| crystal | symmetry | case | theory | remark | result | measured |
|---|---|---|---|---|---|---|
| Sn4Si3C | P3m1 | - | r²SCAN | - | electronic DOS in a window of about ±0.2 eV centered on the Fermi energy 0.268 states/eV per atom | - |
| AuCuO2 | No. 166 | - | AM05 | - | electronic DOS in a window of about ±0.2 eV centered on the Fermi energy 0.480 states/eV per atom; average Fermi velocity 3.323 10⁵ m/s | - |
| Li2HfWO6 | No. 146 | uniaxial strain ∥ [0001]: -1.5% | PBE | - | hole eff. mass (directional harmonic avg.) 2.622 m_0; strain-induced change in total energy 1.652 meV/atom; tension-positive uniaxial stress -3.027 GPa | - |
| rock-salt PbSe | No. 225 | P = 2 GPa | r²SCAN | - | theoretical minimum direct energy gap 0.551 eV | PbSe (rocksalt, Fm-3m) at ambient pressure: smallest direct gap = 0.29 eV (300 K) |
| α-ZrNBr | - | cell parameters taken from ZrNI | PBE+D3(BJ) | - | lowest zone-center optical phonon frequency (negative if imaginary) 43.97 1/cm; mean high-frequency relative permittivity 5.232; isotropically averaged refractive index n(λ → ∞) 2.288 | - |
| Ge2Si | No. 139 | - | PBE | - | crystallographic density D_x 5.138 g cm⁻³; nearest-neighbor distance averaged over all atoms 2.725 Å; lattice parameter along the a axis 3.255 Å; unit cell dimension c 10.58 Å; minimum nearest-neighbour distance for Si 2.725 Å | - |
| Ti2TaNi2Al11 | No. 99 | (100) in-plane biaxial strain of +3% | PBE | - | electronic DOS in a window of about ±0.4 eV centered on the Fermi energy 0.431 states/eV per atom; strain-induced change in total energy 16.03 meV/atom; mean in-plane stress σ_∥ (positive = tensile) 5.589 GPa | - |
| Co6ZrSiGe5 | P6mm | - | WC | - | theoretical E_gap 0.00 eV | - |
| HfZrNbN3 | P3m1 | - | AM05 | - | electronic DOS in a window of about ±0.2 eV centered on the Fermi energy 0.361 states/eV per atom | - |
| FeCrSiGe | No. 4 | - | WC | doubtful: it includes the strain energy of another functional's geometry | ΔH_f -0.26 eV/atom | - |
| CaF2-type CoSi2 | - | +3% biaxial strain parallel to (001), zero out-of-plane strain | PBEsol | - | nearest-neighbor distance averaged over all atoms 2.353 Å; shortest bond length from Si to its first coordination sphere 2.353 Å; d_max from Si to its first coordination shell 2.353 Å | - |
| ordered GeSe0.875Te0.125 | No. 12 | - | PBEsol | - | theoretical E_gap 0.00 eV | - |
| ZnTiPt2 | No. 225 | cell parameters taken from LiTiPt2 | r²SCAN | - | theoretical E_gap 0.00 eV | - |
| ordered In0.5Al0.5Te | No. 166 | - | SevenNet-l3i5 (machine-learned potential) | - | ΔH_f -0.30 eV/atom | - |
| ordered Zr0.5Ti0.5Ge0.5Si0.5Se4 | No. 119 | P = 10 GPa | PBEsol | - | cell volume per atom 22.3 Å³/atom | - |
| PdNi3Ge4 | No. 6 | - | r²SCAN | doubtful: it includes the strain energy of another functional's geometry | ΔH_f -0.29 eV/atom | - |
| PbSi3C2Ge2 | Amm2 | - | MACE-MPA-0 (machine-learned potential) | doubtful: it relaxed to a cell whose proportions differ from the given one's by over 8% | lowest zone-center optical phonon frequency (negative if imaginary) -66.15 1/cm | - |
| Ge4C | No. 12 | - | r2SCAN+rVV10 | - | electronic DOS in a window of about ±0.2 eV centered on the Fermi energy 0.061 states/eV per atom | - |
| PtSi | F-43m | - | PW91 | doubtful: it includes the strain energy of another functional's geometry | relative energy vs. the Pnma polymorph 258.8 meV/atom | - |
| tetragonal GeO2 | - | -3% biaxial strain parallel to (001), zero out-of-plane strain | LAK | - | hole eff. mass (directional harmonic avg.) 1.264 m_0; strain-induced change in total energy 32.33 meV/atom; mean in-plane stress σ_∥ (positive = tensile) -19.18 GPa | - |
| cementite-type Pd3P | - | uniaxial strain ∥ [010]: +1.6% | revTPSS | - | theoretical E_gap 0.00 eV | unstrained Pd3P (Fe3C type, oP16, Pnma): band gap = 0 eV (a metal, no gap) |
| RbAgF3 | No. 221 | uniaxial strain ∥ [111]: -0.5% | r²SCAN | - | cell volume per atom 16.4 Å³/atom | unstrained RbAgF3 (I4/mcm): volume = 16.94 Å³/atom (diffraction) |
| ordered W0.5Mo0.5C | No. 25 | shear strain of +3.38% between the [100] and [010] directions | PBE | - | theoretical E_gap 0.00 eV | unstrained W0.5Mo0.5C (hexagonal, P-6m2): band gap = 0 eV (a metal, no gap) |
| defect chalcopyrite HgGa2S4 | I-4 | +2% uniaxial strain along [001] | GW (G0W0@PBE) | - | theoretical minimum direct energy gap 2.680 eV | unstrained HgGa2S4 (thiogallate, I-4): smallest direct gap = 2.84 eV (300 K, optical) |
| GaAlO3 | No. 155 | P = 7.5 GPa | PBE | - | theoretical E_gap 4.09 eV | GaAlO3 (alloy, R-3c): band gap = 6.45 eV (film, XPS energy-loss onset) |
| Au2AlSn | No. 187 | -2.25% strain along the [0001] axis, no transverse cell relaxation | PBEsol | - | electronic DOS in a window of about ±0.2 eV centered on the Fermi energy 0.283 states/eV per atom; average Fermi velocity 10.87 10⁵ m/s | - |
| MgAl | No. 123 | - | PBEsol | - | B_0 58 GPa | - |
| RbC8 | No. 191 | (0001) in-plane biaxial strain of -3% | PBEsol | doubtful: it relaxed to a cell whose proportions differ from the given one's by over 8% | theoretical E_gap 0.00 eV | unstrained RbC8 (Fddd): band gap = 0 eV (a metal, no gap) |
| RhCo | No. 166 | - | r²SCAN | - | cell volume per atom 12.6 Å³/atom | - |
| Mn3AlC | No. 221 | - | TPSS | - | net magnetization 1.26 μ_B/atom | net moment = 0.72 μB/atom (extrapolated to 0 K, from the saturation magnetisation, on an induction-melted alloy) |
| ordered CuIn0.5Al0.5O2 | No. 12 | (001) in-plane biaxial strain of -1% | PBEsol | - | electron effective mass m* 0.54 m_0 | - |
| KBi4O6I | No. 191 | - | LDA | without LO-TO splitting | highest-frequency Γ mode without LO–TO splitting 658 1/cm | - |